Simulation summary

DFT-PBEsol predicts that Mo2Cr2CN3 [P3m1] has a formation energy of -0.55 eV/atom.
DFT (LDA) gives IrNi2Cu intermetallic [Pmmm] a density of states within about 0.2 eV of the Fermi level of 1.518 states/eV per atom, a mean Fermi velocity of 1.915 10⁵ m/s and a largest spin moment on one atom of 0.000 μB.
DFT (r2SCAN) predicts that Ta_Ag^{0} in Ta2Ag intermetallic [Cmmm] (36-atom cell) has a mean outward shift of the defect site's first shell of neighbours of -0.001 Å and a largest shift of a host atom of 0.115 Å.
HSEsol predicts that a 2D form of ordered BiBr0.5I2.5 [Cm] (1 layer) (remark: doubtful) has an ionization energy of 7.20 eV.
HSE06@PBE predicts that a 2D form of SSeZr [P3m1] (1 layer) (remark: doubtful: differences from other cells or methods may come from unequal k-meshes, smearings or other settings) has a theoretical band gap of 1.50 eV. As measured, bulk SSeZr (alloy, P-3m1) has a band gap of 1.32 eV (optical absorption).
DFT (LDA) predicts that a sheet of SO6I2 [C2/c] (1 layer) has a formation energy of -0.96 eV/atom.
MACE-MPA-0 (machine-learned potential) gives a (100) slab of IrPt intermetallic [C2/m] (9.0 Å film) a surface energy of 1.96 J/m2.
r²SCAN+rVV10 predicts that Ba2SrZr2SnO9 [Cmmm] has a theoretical widest gap near the Fermi level of 4.193 eV and a theoretical gap between filled and empty levels of 4.193 eV.